Formula; Space group; System; Functional; Result; lab value
Au1 Rh1 Sr4; P4/mmm; (1,1) superlattice; HSE06; electronic density of states near the Fermi level (within about 0.4 eV) 0.327 states/eV per atom; -
AlB2-type ZrB2; -; -; r2SCAN; "C33 440.9 GPa; C44 256.8 GPa; ν_H 0.131; speed of sound (longitudinal, polycrystalline) 9.607 km/s; transverse elastic wave velocity in the polycrystal 6.263 km/s; Debye temperature (elastic) 939.9 K"; C33 436 GPa (single crystal, 300 K, rectangular parallelepiped resonance), C44 247.5 GPa (single crystal, 300 K), Poisson's ratio 0.11 (polycrystal), Debye temperature 585 K (calorimetric, low temperature, acoustic modes only convention, low-temperature heat capacity)